First-principles data

Q: What does r²SCAN give for cubic perovskite BaNbO3 (Pm-3m)?
A: The incompressibility is 185 GPa.

Task: estimate the r²SCAN result for InGa2AsSb2 (I-4m2).
Answer: incompressibility 55 GPa

Q: What does Stillinger-Weber (force field) give for Zn7SSe6 (Imm2, no. 44)?
A: The incompressibility is 69 GPa.

Task: estimate the GGA-PBE result for CdHgSTe (P3m1, no. 156).
Answer: incompressibility 40 GPa

Q: What does GGA-PBEsol give for rock-salt HfC (Fm-3m)?
A: The incompressibility is 255 GPa.
Experiment gives it a bulk modulus of 241 GPa (298 K).

Q: What does PET-OMat-S (machine-learned potential) give for PdNiB2 (Pmn21, no. 31)?
A: The incompressibility is 201 GPa.

Task: estimate the GGA-PBE result for rock-salt GeSe (Fm-3m, no. 225).
Answer: incompressibility 58 GPa
In the lab, GeSe (Pnma) shows a bulk modulus of 37.9 GPa.

Task: estimate the rigid-ion Morse (force field) result for ideal beta-cristobalite GeO2 (Fd-3m, no. 227).
Answer: incompressibility 117 GPa
Measurements on GeO2 (rutile, P42/mnm) find a bulk modulus of 257.6 GPa (ultrasonics).

Q: What does PET-OMat-S (machine-learned potential) give for Pd3Pt5 (I4/mmm, no. 139)?
A: The incompressibility is 214 GPa.

Task: estimate the r2SCAN+rVV10 result for TiO (Pm-3m, no. 221).
Answer: incompressibility 227 GPa

Task: estimate the PET-OMat-S (machine-learned potential) result for BaSrHf2O6 (Fm-3m, no. 225).
Answer: incompressibility 160 GPa

Task: estimate the RPBE result for SiGe (P63/mmc, no. 194).
Answer: incompressibility 63 GPa

Task: estimate the SevenNet-l3i5 (machine-learned potential) result for Ga2Al2GeO8 (Cm).
Answer: incompressibility 158 GPa

Task: estimate the GGA-PBE result for HgZnSiTe4 (I-4).
Answer: incompressibility 25 GPa

Q: What does MACE-MPA-0 (machine-learned potential) give for CuAuSn6Bi2 (C2, no. 5)?
A: The incompressibility is 46 GPa.

Q: What does MACE-MPA-0 (machine-learned potential) give for Ge3Si3N8 (C2, no. 5)?
A: The incompressibility is 210 GPa.

Task: estimate the GGA-PBEsol result for GaP (R-3m, no. 166).
Answer: incompressibility 78 GPa
Experimentally, GaP (zincblende, F-43m) has a bulk modulus of 88.7 GPa.

Q: What does LDA give for GaBN2 (P-6m2, no. 187)?
A: The incompressibility is 102 GPa.

Task: estimate the PET-OMat-S (machine-learned potential) result for BaIn2Al2 (Imm2, no. 44).
Answer: incompressibility 42 GPa

Q: What does PET-OMat-S (machine-learned potential) give for Ru2Ni2GeSi3 (Pm, no. 6)?
A: The incompressibility is 174 GPa.

Task: estimate the PET-MAD-S 1.6 (machine-learned potential) result for Zr4C3N (Pm-3m, no. 221) (constrained to the Ti4C3N lattice).
Answer: incompressibility 551 GPa

Task: estimate the EAM (force field) result for CoPt2Ni (Pmmm).
Answer: incompressibility 224 GPa

Task: estimate the PET-OMAD-S (machine-learned potential) result for CdBe3SSe3 (R3m, no. 160).
Answer: incompressibility 72 GPa

Task: estimate the MACE-MPA-0+D3(BJ) (machine-learned potential) result for MnSe (Cmc21, no. 36) (remark: doubtful).
Answer: incompressibility 42 GPa